tetragonal TaRu, +2% biaxial strain parallel to (001), zero out-of-plane strain by PBE → calculated band gap Eg 0.00 eV
silver cobalt vanadium oxide Ag2CoV2O7 (P-421m, No. 113) by PBE+U → a-axis lattice constant 8.541 Å, c-axis lattice parameter 5.227 Å
zinc-blende indium arsenide, biaxial ε∥ = -3%, (001) plane by PBEsol+D3 (remark: without LO-TO splitting) → highest Γ-point phonon frequency 228 cm^-1 [measured: unstrained InAs (F-43m): highest zone-centre phonon 221.8 cm⁻¹ (polycrystal, 295 K, micro-Raman)]
ZnCl2 (R-3m) by rev-vdW-DF2 → V/N 21.2 Å3/atom [measured: ZnCl2 (P21/c): volume 25.33 Å³/atom (diffraction)]